First-principles data

r2SCAN gives LuGaSe2 (R-3m) a hole mass (harmonic mean over directions) of 0.203 m_e. HSE03 predicts that Al2Ga2As3Sb (Amm2) has a hole mass (harmonic mean over directions) of 0.180 m_e. SCAN predicts that GaAl2B2N5 (Imm2, orthorhombic) (remark: doubtful) has a hole mass (harmonic mean over directions) of 0.683 m_e. WC gives HgMg3S2Te2 (P3m1) a hole mass (harmonic mean over directions) of 0.261 m_e. As measured, CaAgSb (Pnma) has a hole mass of 0.5 m_e (polycrystal, 323 K, Seebeck and Hall data). MGGAC gives CaAgSb (P6_3mc, hexagonal) a hole mass (harmonic mean over directions) of 0.201 m_e. PBEsol+D3(BJ) predicts that Zn3S2Te (P3m1) has a hole mass (harmonic mean over directions) of 0.246 m_e. PBEsol gives YGaSi2O7 (C2, monoclinic) a hole mass (harmonic mean over directions) of 1.792 m_e, a shear modulus (Hill average) of 62.73 GPa, a Young's modulus (Hill average) of 165.2 GPa, a highest zone-centre vibration of the computed cell of 996.0 cm⁻¹, an energy of mixing from Y2Si2O7 and Ga2Si2O7 in the C2/m structure of 9.780 meV/atom and a Poisson's ratio (Hill average) of 0.317. LDA gives CsKPH (P3m1) (remark: doubtful: it relaxed to a cell whose proportions differ from the given one's by over 8%) a hole mass (harmonic mean over directions) of 1.233 m_e. r2SCAN+D3(BJ)-ATM gives K3YNb2O8 (P-3m1) a hole mass (harmonic mean over directions) of 3.318 m_e. TASK gives ordered Sr0.5Ca0.5Br2 (Cmmm, orthorhombic) a hole mass (harmonic mean over directions) of 2.119 m_e. r2SCAN gives ScInAl2N4 (P-4m2, tetragonal) a hole mass (harmonic mean over directions) of 1.012 m_e. mBEEF gives TiVSn2O8 (Immm) (remark: doubtful) a hole mass (harmonic mean over directions) of 3.125 m_e. r2SCAN predicts that KInO2 (Pna21) (remark: doubtful) has a hole mass (harmonic mean over directions) of 1.959 m_e. TASK gives Sc5AgS8 (F-43m, cubic) a hole mass (harmonic mean over directions) of 0.922 m_e. LDA gives CaSn2Br6 (R-3m, rhombohedral) (remark: doubtful) a hole mass (harmonic mean over directions) of 0.787 m_e. r2SCAN predicts that CsKSe (F-43m, cubic) (remark: doubtful) has a hole mass (harmonic mean over directions) of 2.382 m_e. PBEsol predicts that ordered Ga0.2Al0.8P (I-4m2, tetragonal) has a hole mass (harmonic mean over directions) of 0.318 m_e, a shear modulus (Hill average) of 47.11 GPa, a Young's modulus (Hill average) of 119.6 GPa, an elastic constant C11 of 158.7 GPa and an elastic constant C12 of 35.92 GPa. rVV10 gives HfSe2Br2 (C2/m, monoclinic) (remark: doubtful) a hole mass (harmonic mean over directions) of 1.296 m_e. LDA predicts that Al2CS (P-4m2, tetragonal) has a hole mass (harmonic mean over directions) of 0.466 m_e. TASK gives LuCaPO (R-3m, rhombohedral) a hole mass (harmonic mean over directions) of 2.160 m_e. PBEsol gives CsKTlTaSe4 (I222, orthorhombic) (remark: doubtful) a hole mass (harmonic mean over directions) of 1.079 m_e. LDA gives HgGaAlS3Se (P1, triclinic) a hole mass (harmonic mean over directions) of 0.356 m_e, a shear modulus (Hill average) of 24.41 GPa, a Young's modulus (Hill average) of 62.19 GPa, a Poisson's ratio (Hill average) of 0.274 and a longitudinal speed of sound in a polycrystal of 3.932 km/s. PBEsol predicts that MgGe2S2Se (Immm, orthorhombic) has a hole mass (harmonic mean over directions) of 0.136 m_e. r2SCAN+rVV10 predicts that InGaAl3Sb5 (R3m, rhombohedral) has a hole mass (harmonic mean over directions) of 0.152 m_e.